Calculated properties

Calculations on bismuth orthoniobate (space group Cc) with r2SCAN+rVV10 yield a mean atomic volume of 14 Å3/atom. As measured, BiNbO4 (P-1) has a volume of 13.55 Å³/atom (diffraction).
With r2SCAN+rVV10, we obtain for CdZnSi₂As₄ (space group I-4) a volumetric mass density of 4.94 g/cc, an energy above the lowest-energy combination of other phases of 11 meV per atom and an E_coh of 3.33 eV per atom.
Calculations on Tl₂PbSb (space group P4/nmm) with PET-OMat, Reuss's bound at 300 K, on a structure that the potential relaxed and DFT didn't yield a Reuss bulk modulus at room temperature from a machine-learning interatomic potential of 37.8 GPa.
With optB86b-vdW, we obtain for indium monobromide (space group P4/nmm) a magnetic moment per atom of 0.0 μB/atom.
Calculations on Ba₂SeCl₂ (space group P-4m2) with r2SCAN+rVV10 yield a total (electronic + ionic) dielectric constant of 10.
With r2SCAN+D4, averaged at 300 K, we obtain for HgAs2 (space group P-3m1) an average effective mass of holes of 0.29 m_0.
Calculations on CaLaBi (space group I4/mmm) with r2SCAN+rVV10 yield a volumetric mass density of 6.47 g/cc, an energy above the lowest-energy combination of other phases of 13 meV per atom, an E_coh of 3.92 eV per atom and a total density of states (TDOS) at EF of 0.54 per eV per atom.
With r2SCAN, we obtain for IrSbS (space group Pmn21) a mean atomic volume of 19 Å3/atom. In the lab, IrSbS (Pca21) shows a volume of 18.23 Å³/atom (diffraction).
With at 0 K, the Pockels tensor, we obtain for Rb₂MgGeBr₆ (space group P-3m1) a largest component of the clamped Pockels tensor of 0.00 pm/V, a maximum ratio of clamped n³r to the dielectric constant in the field direction of 0.00 pm/V and a maximum clamped electro-optic figure of merit n³r of 0.0 pm/V.
With r2SCAN, we obtain for LiBaP (space group P-6m2) a total (electronic + ionic) dielectric constant of 21.
Calculations on DySbOSe₂ (space group Pmn2₁) with r2SCAN, an upper bound yield a polar well depth of 4.3 meV per atom.
With r2SCAN+D4, we obtain for ScAl₂Se₃Br₂ (space group P-3m1) an E_form of -1.3 eV per atom.